First-principles data

Crystal, Space group, System, lab value, Method, Remark, Result
In3AlCu2Ag, Amm2, -, -, r2SCAN, -, mean separation ⟨d⟩ between indium and its 12 closest neighbors 3.091 Å
CuAg, R-3m, "Ir(Cu), 1/16 substitution", -, PBEsol, -, N(E) within ~0.4 eV of EF 0.307 states/eV per atom
Fe2SrP4, I4/mmm, "neutral P(Fe), supercell size: 28 atoms, reference: pure elements", -, N12, doubtful: it includes the strain energy of another functional's geometry, formation enthalpy 2.86 eV
TiB, Cmcm, -, TiB (Pnma): volume 10.67 Å³/atom (diffraction), PBEsol, -, V/N 10.4 Å3/atom
Ga3In3Se8, R-3m, "Cl(Se) (next to 2 Ga and 2 In), 1/16 substitution", -, PET-OMAD-S (machine-learned potential), -, substitution energy -0.26 eV
Sc4PdGa3, P4/mmm, "(110) surface, 11.7 Å film", -, r2SCAN, -, mean distance to the closest neighbouring atom 2.839 Å; separation of the film's two opposite outermost atomic planes 9.744 Å; shortest nearest-neighbor distance 2.637 Å
Cr2NbWC3, Cm, -, -, MACE-MPA-0 (machine-learned potential), -, V/N 10.4 Å3/atom
BiSn2Pd9, P4/mmm, -, -, HSE06, -, single-crystal elastic constant C33 212.3 GPa; single-crystal elastic constant C44 64.82 GPa; Poisson's ratio νH in the Hill approximation 0.340
Y3Cu2Zn4, C2/m, -, -, HSE06, doubtful: it includes the strain energy of another functional's geometry, E_f -0.34 eV per atom
NbTa3Ti4C8, P-1, -, -, PBEsol, -, N(E) within ~0.4 eV of EF 0.300 states/eV per atom
Zn11Ca3, Immm, -, -, HSE06, -, theoretical energy gap 0.00 eV
Hf6ZrCN6, Cm, "O substituting for N (site 2 of 6), 1 in 18", -, r2SCAN, -, substitution energy -1.00 eV
Al4CuPd2, P4/mmm, "In(Al), 1/16 substitution", -, PBEsol, -, N(E) within ~0.4 eV of EF 0.302 states/eV per atom
Cu8Au2Si(100) surface, C2/m, film 12.7 angstroms in thickness, -, PBEsol, -, E_vac − EF 4.76 eV
MgNi4P2, R-3m, "(11-20) surface, 3.8 Å film", -, LDA, doubtful: it includes the strain energy of another functional's geometry, surface energy 1.75 J/m^2
ZnNiMg4, Fmmm, "Cd(Mg) (site 2 of 2), 1/16 substitution", -, GAM, -, N(E) within ~0.4 eV of EF 0.411 states/eV per atom
Nb3IrPt2, P4/mmm, -, -, OFR2, -, theoretical energy gap 0.00 eV
RhCuF6, R-3, -, -, r²SCAN-L, -, theoretical maximum bandgap in the neighbourhood of the Fermi energy 1.549 eV; theoretical energy gap between occupied and unoccupied states 0.173 eV
NbFeIrAl, F-43m, -, -, r²SCAN+rVV10, doubtful: it includes the strain energy of another functional's geometry, E_f -0.51 eV per atom
MgSc5Ir4, P4/mmm, "(110) surface, 8.9 Å film", -, PBEsol, -, E_vac − EF 3.96 eV
Al4GaAs3Sb2, I-4m2, -, -, r2SCAN, -, E_f -0.41 eV per atom
Sr4PBiO, I4mm, "Sn(Bi), 1/5 substitution", -, r²SCAN+rVV10, doubtful: it includes the strain energy of another functional's geometry, substitution energy 1.62 eV
Al7P5As2, R3m, "neutral V(Al) (site 5 of 7), supercell size: 56 atoms, reference: pure elements", -, LAK, doubtful: it includes the strain energy of another functional's geometry, formation enthalpy 5.43 eV
Bi4Ge3O12, I-43d, "Ru substituting for Bi, 1 in 8", -, PBEsol, -, total spin moment per cell 1 μ_B; maximum local spin moment 0.631 μ_B